Computed values

titanite-type CaSi2O5 (C2/c) by vdW-DF3-opt2 → bulk modulus 170 GPa; vs lab value: bulk modulus 178.2 GPa (single crystal, single-crystal X-ray diffraction to 5.9 GPa)
cubic CsPbCl3 (Pm-3m, no. 221) by LAK → bulk modulus 26 GPa; vs lab value: bulk modulus 20.5 GPa (cubic perovskite, single crystal, 323 K, adiabatic, Hill average from single-crystal elastic constants, ultrasonic pulse)
CaZn2 (Imma, no. 74) by B3LYP → bulk modulus 39 GPa
B2 YMg by r²SCAN+D4 → bulk modulus 45 GPa; vs lab value: bulk modulus 42 GPa (Voigt average from measured stiffnesses)
WB4 (P63/mmc) by r²SCANh → bulk modulus 313 GPa; vs lab value: WB4 (hexagonal hP10, P63/mmc): bulk modulus 262.5 GPa (single crystal, 295 K, single-crystal X-ray diffraction under pressure to 54 GPa)
Mo2BC (Cmcm, no. 63) by revTPSS → bulk modulus 337 GPa
scheelite-type ZrGeO4 by revTPSS → bulk modulus 221 GPa; vs lab value: bulk modulus 238 GPa (high-pressure angle-dispersive powder X-ray diffraction)
orthorhombic InVO4 by revTPSS, Reuss's bound, as under hydrostatic pressure → bulk modulus 72 GPa; vs lab value: bulk modulus 69 GPa (CrVO4-type)
Pb5Ge3O11 (P3) by MS2 → bulk modulus 37 GPa; vs lab value: bulk modulus 39.44 GPa (trigonal, single crystal, 298 K, Hill average of single-crystal constants, adiabatic, resonance)
perovskite YTiO3 (Pnma) by r²SCANh → bulk modulus 196 GPa; vs lab value: bulk modulus 163 GPa (GdFeO3-type perovskite, isothermal, from high-pressure compression)
chalcopyrite AgGaSe2 (I-42d, no. 122) by r2SCAN meta-GGA → bulk modulus 58 GPa; vs lab value: bulk modulus 59.8 GPa (chalcopyrite)
HgIn2Te4 (I-42m, no. 121) by vdW-DF-cx → bulk modulus 29 GPa; vs lab value: bulk modulus 29.9 GPa (defect stannite, single crystal, 77 K, ultrasonic)